Calculated properties

r2SCAN meta-GGA gives NaLuSi in F-43m a cell volume per atom of 26 Å3/atom.
DFT (PBEsol) gives BaC₂CaO₆ in R3̄ a cell volume per atom of 14 Å3/atom. Experiment gives BaC2CaO6 (P21) a volume of 13.45 Å³/atom (diffraction).
r2SCAN meta-GGA predicts that BDyO₃ in P2₁2₁2₁ has a cell volume per atom of 12 Å3/atom.
r2SCAN meta-GGA gives NaPbP in P63mc a cell volume per atom of 27 Å3/atom.
r2SCAN meta-GGA gives Na₈S₉Sb₂ in P3̄m1 a cell volume per atom of 29 Å3/atom.
r2SCAN meta-GGA predicts that H₂NbZr₂ in I4/mmm has a cell volume per atom of 14 Å3/atom.
r2SCAN meta-GGA predicts that B₄NpTc in Cmmm has a cell volume per atom of 10 Å3/atom.
BEEF-vdW gives SrTeO3 in P1 a cell volume per atom of 19 Å3/atom. In experiments on SrTeO3 (C2), the volume is 17.89 Å³/atom (295 K, diffraction).
r2SCAN meta-GGA predicts that Hg₇K₂ in P3̄m1 has a cell volume per atom of 29 Å3/atom.
r2SCAN meta-GGA gives Mg₂O₄Ti in R3m a cell volume per atom of 11 Å3/atom.
r²SCAN+rVV10 predicts that LiAgRa2F6 in Fm-3m has a cell volume per atom of 15 Å3/atom.
r2SCAN meta-GGA predicts that AgCsF₆Pb in P312 has a cell volume per atom of 23 Å3/atom.
r²SCAN+rVV10 predicts that B₆CsO₁₂Sb in R3 has a cell volume per atom of 14 Å3/atom.
r2SCAN meta-GGA predicts that Be₂NaP₂Rb in P3̄m1 has a cell volume per atom of 20 Å3/atom.
r2SCAN meta-GGA gives KNaO₆Ta₂ in R3m a cell volume per atom of 13 Å3/atom.
r2SCAN meta-GGA gives AcGe₂Tc₄ in Cmmm a cell volume per atom of 19 Å3/atom.